Ag5RbSe3 [No. 125] by r²SCAN => volume 22.9 Å3/atom; vs observed: volume 22.83 Å³/atom (diffraction)
Cl4PbRa [No. 123] by r²SCAN+rVV10 => electron DOS mass mde 0.50 m0, effective conduction band density of states (300 K) 8.9e+18 per cm³, spacing of the two lowest CBs 1.65 eV, hole effective mass 1.6 m0, mdh* 2.5 m0, Nv at room temperature 1e+20 per cm³
K2CaSnBr6 [R3] by r²SCAN+rVV10 => in-plane electron effective mass m*ab 1.4 m0, me* along c 1.2 m0
AlPt2 [No. 62] by r²SCAN => shear modulus 64.6 GPa, elastic modulus 177 GPa, ν 0.37, density ρ 15.8 g/cm3, K 224 GPa, A^U 0.29
F6GeHg3S2 [No. 12] by r²SCAN shifted to the HSE06 gap => n∞ 1.98, optical permittivity ε_opt 3.92, n at 589 nm 2.04, Δn (long-wavelength limit) 0.246, optical birefringence at 589 nm 0.279, νd 22
Ag3Sc4Sn [No. 123] by r²SCAN => ⟨V_Bader⟩(Sc) 12.3 Å³, ⟨V_Bader⟩(Ag) 27.6 Å³, ⟨V_Bader⟩(Sn) 32.8 Å³
BaF4OV [No. 29] by r²SCAN+U => energy separation between the spin-up and spin-down valence band maxima 2.02 eV, opposite-spin conduction band edge above the CBM 0.82 eV
In4Mg3Pt4 [No. 71] by r²SCAN => E_f -0.62 eV per atom
C19H15N3O2 [No. 2] by r²SCAN+rVV10 => volume 9.4 Å3/atom
CaLa2Mg6 [No. 191] by r²SCAN => electric field gradient Vzz at Ca -0.21 ×10²¹ V/m², asymmetry parameter η of the Ca EFG tensor 0.00, absolute value of the nuclear quadrupole coupling constant of calcium 0.208 MHz, highest ν_NQR(Ca) 0.044 MHz, electric field gradient Vzz at La 17.5 ×10²¹ V/m², asymmetry parameter η of the La EFG tensor 0.00
tetragonal perovskite strontium tantalum oxynitride by r²SCAN shifted to the HSE06 gap => n∞ 2.52, optical permittivity ε_opt 6.33, n at 589 nm 2.83, Δn (long-wavelength limit) 0.670, optical birefringence at 589 nm 0.934, photon energy at which the direct absorption coefficient reaches 1 μm⁻¹ 2.20 eV
Br6GaLiU [No. 163] by r²SCAN+U => magnetic moment 0.22 μB per atom
C10H8O6Pb [No. 15] by r²SCAN+rVV10 => B0 25 GPa
Ta2VW [No. 225] by r²SCAN => volume 16.6 Å3/atom
Ba2NiSr6 [No. 225] by r²SCAN => volume 51.9 Å3/atom
AgOP2Y2 [No. 12] by r²SCAN => average electron effective mass 0.31 m0
Ag2MgP2S6 [No. 15] by r²SCAN+rVV10 => calculated band gap Eg 2.90 eV
B4Ti3Zn [No. 47] by r²SCAN => average net Bader charge per Ti atom 1.45 e, average net Bader charge per Zn atom -0.66 e, average net Bader charge per B atom -0.92 e
Ag2IrMg2 [No. 139] by r²SCAN => electronic DOS at the Fermi energy 0.28 per eV per atom
O5SeTa [No. 1] by r²SCAN => E_f -1.80 eV per atom
AgFe2Ti3 [No. 123] by r²SCAN => ε2 at 3 eV excluding the intraband (Drude) term 18, ε2 at 5 eV excluding the intraband (Drude) term 8.6
LaNpO6Sr [No. 163] by r²SCAN => Np–O nearest-neighbor distance 2.02 Å, La–O nearest-neighbor distance 2.46 Å, Sr–O nearest-neighbor distance 2.48 Å
CdOPbS [No. 186] by r²SCAN => in-plane electron effective mass m*ab 0.37 m0, me* along c 0.55 m0
As2La4S9 [No. 60] by r²SCAN+rVV10 => E_f -1.78 eV per atom